Computed values

At the DFT (PBEsol) level, InNi2YLu (Amm2) ((100) plane strained biaxially by +3%) shows an average volume per atom of 19.7 Å³/atom. According to PET-OMAD-S (machine-learned potential), LiAgS2 (Pnnm) (+0.75% uniaxial strain along [001]) has an average volume per atom of 17.6 Å³/atom. At the DFT (PBE) level, ordered Cd0.5Zn0.5O (R3m) ((0001) plane strained biaxially by -0.5%) shows an average volume per atom of 14.5 Å³/atom. According to r2SCAN meta-GGA, AgCu2Al3 (Fmm2) has an average volume per atom of 14.7 Å³/atom. According to DFT-LDA, TaAs (I41md) (-1.5% biaxial strain in the (001) plane) has an average volume per atom of 16.5 Å³/atom. According to DFT (PBEsol), ordered Cd0.5Zn0.5S (P6_3mc) ((10-10) plane strained biaxially by -1%) has an average volume per atom of 21.7 Å³/atom. At the DFT (PBE) level, La2SrP2Cl2 (Cc) ((001) plane strained biaxially by +1%) shows an average volume per atom of 27.5 Å³/atom. Experimentally, GeO2 (P42/mnm) has a volume of 9.22 Å³/atom (diffraction). According to DFT (PBE), β-quartz GeO2 has an average volume per atom of 16.9 Å³/atom. At the SevenNet-0 (machine-learned potential) level, ordered Sn0.25Ge0.75O2 (C2/m) ((001) plane strained biaxially by +1%) shows an average volume per atom of 10.5 Å³/atom. At the AM05 level, ordered In0.4Ga0.6P (R3m) shows an average volume per atom of 22.2 Å³/atom. According to r2SCAN+D3(BJ), GaIn3Se3S (P3m1) ((0001) plane strained biaxially by -2%) has an average volume per atom of 26.8 Å³/atom. Experimentally, unstrained InGaO3 (P63/mmc) has a volume of 11.42 Å³/atom (diffraction). At the PET-OMat-S (machine-learned potential) level, InGaO3 (R32) (+1.2% biaxial strain in the (0001) plane) shows an average volume per atom of 11.8 Å³/atom. According to DFT (PBEsol), In7P4As2Sb (Cm) has an average volume per atom of 27.4 Å³/atom. At the DFT (PBEsol) level, ordered Ta0.25Nb0.75P (C2) ((010) plane strained biaxially by -1.5%) shows an average volume per atom of 15.3 Å³/atom. At the GFN1-xTB (tight binding) level, ordered Sn0.25Si0.75 (Pm) shows an average volume per atom of 24.2 Å³/atom. According to DFT (PBEsol), SnTiSe (P3m1) has an average volume per atom of 20.3 Å³/atom.